Simulation summary

[DFT (PBEsol)] MgScBa (Imma, orthorhombic): lowest zone-center optical phonon frequency (negative if imaginary) = 60.44 cm⁻¹, λep = 0.739, mean free path le of conduction electrons at room temperature = 1.552 nm
[DFT-LDA] GaAgPt2 (P4/mmm, tetragonal): ΔHf = -0.4 eV atom⁻¹
[mBJ] AuLaO2 (R-3m, rhombohedral), at 12 GPa: calculated lowest direct band-gap energy E_dir = 3.446 eV
[HSE06+D3] NBrCl (P-1, triclinic), +0.8% biaxial strain in the (100) plane: cell parameter a = 4.124 Å, lattice constant b = 6.709 Å, unit-cell parameter c = 7.222 Å, calculated density = 2.377 g/cm^3, mean nearest-neighbour distance = 1.949 Å, shortest Cl nearest-neighbour distance = 2.372 Å
[TASK] In2Al2AsBi3 (P3m1): calculated electronic band gap = 0.0 eV
[DFT-LDA] HgRh2Nb (I4/mmm, tetragonal), +2% biaxial strain in the (001) plane: density of states N(E) averaged over approximately EF ± 0.2 eV = 0.423 states/eV per atom, average Fermi velocity = 5.329 10⁵ m/s, total energy per atom referenced to zero strain = 8.858 meV/atom, mean biaxial stress (tension positive) = 4.479 GPa
[DFT (PBEsol)] MgPbO2 (Pnma, orthorhombic), at 8 GPa: lowest zone-center optical phonon frequency (negative if imaginary) = 48.67 cm⁻¹, ε∞ (isotropic average) = 6.811, polarization-averaged long-wavelength refractive index = 2.610
[HISS+SOC] ZnAg2Cl4 (I-4, tetragonal): calculated lowest direct band-gap energy E_dir = 4.513 eV
[r2SCAN meta-GGA] NbTaY2O8 (P2, monoclinic): hole effective mass mh* harmonically averaged over directions = 1.812 m_e, Γ-point frequency of the computational cell's topmost phonon branch = 811.0 cm⁻¹, mixing energy relative to YTaO4 and YNbO4 in the P2/c structure = 0.324 meV/atom
[r²SCAN+D3(BJ)-ATM] Mg4BrClI6 (Cm, monoclinic): electron band mass = 0.48 m_e
[HSE06 hybrid DFT] In5P4Sb (I-4, tetragonal): calculated lowest direct band-gap energy E_dir = 1.082 eV, hole effective mass mh* harmonically averaged over directions = 0.162 m_e
[DFT-LDA] Sc3La2P4As (Imm2, orthorhombic), +0.8% biaxial strain in the (010) plane: calculated electronic band gap = 0.0 eV
[DFT (PBEsol)] PbCs2Cl2At2 (I4/mmm, tetragonal), -1% uniaxial strain along [110] (remark: without LO-TO splitting): highest phonon wavenumber at q = 0 (without LO–TO splitting) = 136 cm⁻¹
[DFT (PBEsol)] Zn2TiSnO6 (R3): ΔHf = -2.0 eV atom⁻¹
[r2SCAN meta-GGA] Ba2MgIn3 (Cm): resistivity ρ at 300 K = 67 μΩ-cm
[DFT (PBEsol)] Ga2Pd2Sc (P-3m1, trigonal): C33 = 257.1 GPa, C44 = 13.31 GPa, polarization-averaged intraband plasma energy = 4.881 eV, ab-plane unscreened plasma frequency = 4.124 eV, unscreened plasma frequency along c = 6.121 eV, direction-averaged ρλ = 15.18 10⁻¹⁶ Ω m²
[r2SCAN meta-GGA] HfAg3F7 (Cm, monoclinic): electron band mass = 0.65 m_e
[HSE06 hybrid DFT] Ni4NbWAl6 (C2/m): bulk modulus = 166 GPa
[PBEsol+DMFT] RhV (Pm-3m, cubic): largest long-lived d-shell local moment in the paramagnetic state = 1.070 Bohr magnetons, largest instantaneous d-shell magnetic moment = 2.122 Bohr magnetons, mass enhancement m*/m = 1.837
[HSE06 hybrid DFT] InAg3Sr2 (Cm, monoclinic): ΘD (elastic) = 172.6 K
[BEEF-vdW] Ag2RhZr (I4/mmm, tetragonal): lowest zone-center optical phonon frequency (negative if imaginary) = 105.3 cm⁻¹
[r2SCAN meta-GGA] rutile SnO2 (P42/mnm), -3% uniaxial strain along [001], other dimensions held: mean nearest-neighbour distance = 2.040 Å, shortest Sn nearest-neighbour distance = 2.040 Å, maximum distance from Sn to its first-shell neighbors = 2.051 Å
[r²SCAN+SOC] VAu (Cmmm): average volume per atom = 15 Å3/atom
[HSE06 hybrid DFT] cubic perovskite MoBaO3, -0.5% uniaxial strain along [001]: density of states N(E) averaged over approximately EF ± 0.2 eV = 0.318 states/eV per atom, total energy per atom referenced to zero strain = 0.100 meV/atom, applied uniaxial stress (σ > 0 for tension) = -0.623 GPa
[PET-OMat-S (machine-learned potential)] V10TiZr (C2/m, monoclinic): bulk modulus = 140 GPa
[DFT (PBEsol)] Li3NaB2F10 (C2/m, monoclinic), +1% biaxial strain in the (001) plane: average volume per atom = 11 Å3/atom
[DD-RSH-CAM] LaInSe3 (Pnma), on the lattice of LaLuSe3: calculated lowest direct band-gap energy E_dir = 1.825 eV
[DFT (PBEsol)] SnSc2Se (R-3m, rhombohedral): bulk modulus = 78 GPa
[HSE06 hybrid DFT] PtB (P6_3/mmc, hexagonal): average volume per atom = 11 Å3/atom [experiment: volume = 9.91 Å³/atom (diffraction)]
[rev-vdW-DF2] ZrS2 (P6_3mc, hexagonal): calculated lowest direct band-gap energy E_dir = 1.472 eV
[DFT (PBEsol)] CuRu3Si2 (P4/mmm, tetragonal): density of states N(E) averaged over approximately EF ± 0.2 eV = 0.776 states/eV per atom, Voigt–Reuss–Hill shear modulus = 112.2 GPa, VRH-averaged elastic modulus E = 292.9 GPa, C11 = 415.3 GPa, C12 = 187.5 GPa, C13 = 177.1 GPa
[r2SCAN meta-GGA] Nb2TaMo (Cmm2): resistivity ρ at 300 K = 14 μΩ-cm